Within PBEsol+D3, substitutional C on the Se site in B4 MgSe (sublattice concentration 1/24) is found to have a calculated widest gap near the Fermi level of 1.710 eV. Experimentally, undoped MgSe (zinc blende, F-43m) has a band gap of 4.05 eV (300 K). a (100)-oriented CaBa₈ surface (I4/mmm, tetragonal) (film thickness 12.8 Å) was studied in hybrid DFT (HSE06) (remark: doubtful: the cells may differ in a second way, such as a distortion that only some of them made, so their differences needn't come from the stated change), where its density of states within about 0.2 eV of the Fermi level equals 1.346 states/eV per atom. Within hybrid DFT (HSE06), a (100)-oriented ZnCuMg₄ surface (I422, tetragonal) (film thickness 6.5 Å) is found to have a work function of 3.4 eV. Within MACE-MPA-0 (machine-learned potential), a neutral vacant Ag site in AgPt₉Fe₂ (P4/mmm, tetragonal) (48-atom simulation cell, with respect to the elemental phases) is found to have a formation energy of 0.7 eV. The (101) surface of Mg5Y (P4/mmm) (6.7 Å film) was studied in HISS (remark: doubtful: it includes the strain energy of another functional's geometry), where its surface energy equals 0.9 J/m2. Within hybrid DFT (HSE06), substitutional Fe on the Sn site in ilmenite-type SnZnO₃ (R-3, rhombohedral) (sublattice concentration 1/8) is found to have a calculated widest gap near the Fermi level of 2.201 eV, a calculated gap between filled and empty levels of 0.000 eV, a net spin moment of the cell of 4 μB and a largest spin moment on one atom of 3.717 μB. Experiment gives undoped SnZnO3 (R-3) a band gap of 3.7 eV (powder, optical absorption). Within DFT (LDA), Nb₂Te (P4/nmm, tetragonal) is found to have a calculated band gap of 0.0 eV. Substitutional Te on the S site in Y₅Se₅S₂ (C2/m, monoclinic) (sublattice concentration 1/6) was studied in DFT (r2SCAN), where its density of states within about 0.4 eV of the Fermi level equals 0.192 states/eV per atom. Within DFT-PBEsol, Nb₂Ta₈Zr (C2/m, monoclinic) (remark: without LO-TO splitting) is found to have a highest zone-center phonon frequency of 192 cm-1. Within hybrid DFT (HSE06), CuLaSrSe₃ (P2₁/m, monoclinic) is found to have a shortest distance between two atoms of 2.504 Å. Al₈CuWTi₂ (Amm2, orthorhombic) was studied in r²SCAN+SOC, where its density of states within about 0.4 eV of the Fermi level equals 0.401 states/eV per atom. Within PET-OMat-S (machine-learned potential), ZnAu₃Y₄ (P4/mmm, tetragonal) is found to have a volume of 23 Å³/atom. Substitutional Ge on the C site in MgSrC₂O₆ (R-3, rhombohedral) (sublattice concentration 1/8) was studied in DSH, where its calculated widest gap near the Fermi level equals 8.643 eV and its calculated gap between filled and empty levels equals 8.643 eV. Within PET-OMat-S (machine-learned potential), SnAg₂Te₃ (Cmc2₁, orthorhombic) (remark: without LO-TO splitting) is found to have a highest zone-center phonon frequency of 176 cm-1. A neutral Ta vacancy in TaRuPtPd (Pmmm) (32-atom cell, from the pure elements) was studied in DFT (r2SCAN), where its formation energy equals 3.8 eV. A neutral La-on-Ba antisite in Ba2LaZrO6 (C2/m) (30-atom cell) was studied in MS1, where its density of states within about 0.4 eV of the Fermi level equals 0.848 states/eV per atom. A sheet of Bi2Sb2TeSe5 was studied in CHGNet 0.3.0 (machine-learned potential), where its energy of mixing from BiSbTe3 and BiSbSe3 as such sheets equals -2.909 meV/atom. Within DFT-PBEsol, a neutral vacant Pd site (4-fold site) in In₄AgPd₃Ba₂ (C222, orthorhombic) (supercell of 30 atoms) is found to have a density of states within about 0.4 eV of the Fermi level of 0.623 states/eV per atom. Within DFT-PBEsol, a neutral vacant Zn site (site 1 of 4) in Zn₈PdZr₃ (Cm, monoclinic) (36-atom simulation cell, with respect to the elemental phases) is found to have a formation energy of 1.0 eV. Within DFT (LDA), a (10-10)-oriented Ti₂Si surface (P6₃/mmc, hexagonal) (film thickness 11.4 Å) is found to have a work function of 4.2 eV. Within DFT (LDA), a (100)-oriented CuBi₂O₄ surface (I4/mmm, tetragonal) (film thickness 3.9 Å) is found to have a work function of 5.1 eV. Experiment gives CuBi2O4 (P4/ncc) a work function of 5.79 eV (film, UPS secondary-electron cutoff). The (11-20) surface of Mg4IrPtAl2 (P-6m2) (4.3 Å film) was studied in DFT-PBEsol, where its density of states within about 0.2 eV of the Fermi level equals 0.617 states/eV per atom. Sn₄Pt₃ (R-3m, rhombohedral) was studied in AM05 (remark: doubtful: it includes the strain energy of another functional's geometry), where its formation energy equals -0.5 eV/atom. Al₂Ni₂Y (I4/mmm, tetragonal) was studied in hybrid DFT (HSE06) (remark: doubtful: it includes the strain energy of another functional's geometry), where its formation energy equals -0.6 eV/atom.